Computed values

r2SCAN run on rhombohedral Zr3Be2C4 in R-3m finished: heat of formation = -0.71 eV atom⁻¹
r2SCAN+U run on monoclinic AgMnF3 in C2/m finished: D_calc = 5.21 g/cm3
r2SCAN run on tetragonal Nb3O2 in P4/mmm finished: D_calc = 7.10 g/cm3, E_coh = 6.53 eV atom⁻¹, DOS at EF = 0.581 per eV per atom
r2SCAN+U run on trigonal Cs2NbVBr6 in P-3m1 finished: maximum atomic magnetic moment μ_max = 2.50 μ_B, μ_0M_s = 0.00 T
r2SCAN run on hexagonal Lu3AuAl5 in P-62m finished: net magnetic moment μ = 0.00 μ_B/atom
r2SCAN run on CaOs2O6 in R32 finished: heat of formation = -1.59 eV atom⁻¹
r2SCAN run on orthorhombic Ba2FeP2 in Ibam finished: D_calc = 4.66 g/cm3, signed distance to the hull of all other phases (positive above) = 65 meV per atom, E_coh = 4.07 eV atom⁻¹, DOS at EF = 0.11 per eV per atom
r2SCAN run on orthorhombic K3CuTe2O9 in Cmcm finished: net magnetic moment μ = 0.13 μ_B/atom
PBE run on B2 TiRe finished: calculated bandgap energy = 0.00 eV
r2SCAN+rVV10 run on monoclinic KCu2(SO4)2(OH)·H2O in Cm finished: maximum atomic magnetic moment μ_max = 0.71 μ_B, μ_0M_s = 0.00 T, E(lowest non-FM order) − E(FM) = -1 meV per magnetic atom
HSE06 run on trigonal CaGa3N3 in P3m1 finished: calculated minimum direct band gap = 2.55 eV
r2SCAN+rVV10 run on triclinic W2NCl8 in P-1 finished: cell volume per atom = 24.2 Å³/atom
PBEsol+DMFT at 600 K, paramagnetic run on Ca2MgMn2As2O2 in I4/mmm, double counting: following, kelvin: 600 finished: DMFT band gap in the paramagnetic phase = 0.9 eV, largest long-lived local moment along one axis in paramagnetic DMFT = 4.5 μ_B, max. local √⟨m_z²⟩ (DMFT) = 4.54 μ_B
vdW-DF3-opt2 run on brucite (MDH) finished: cell volume per atom = 8.0 Å³/atom [experimental value: volume = 8.20 Å³/atom (diffraction)]
HSE06 run on cubic ZnRh2Se4 in Fd-3m finished: calculated bandgap energy = 1.33 eV
PBEsol+DMFT at 600 K, paramagnetic run on monoclinic CaMn2Cl6 in C2/m, double counting: following, kelvin: 600 finished: largest long-lived local moment along one axis in paramagnetic DMFT = 4.9 μ_B, max. local √⟨m_z²⟩ (DMFT) = 4.87 μ_B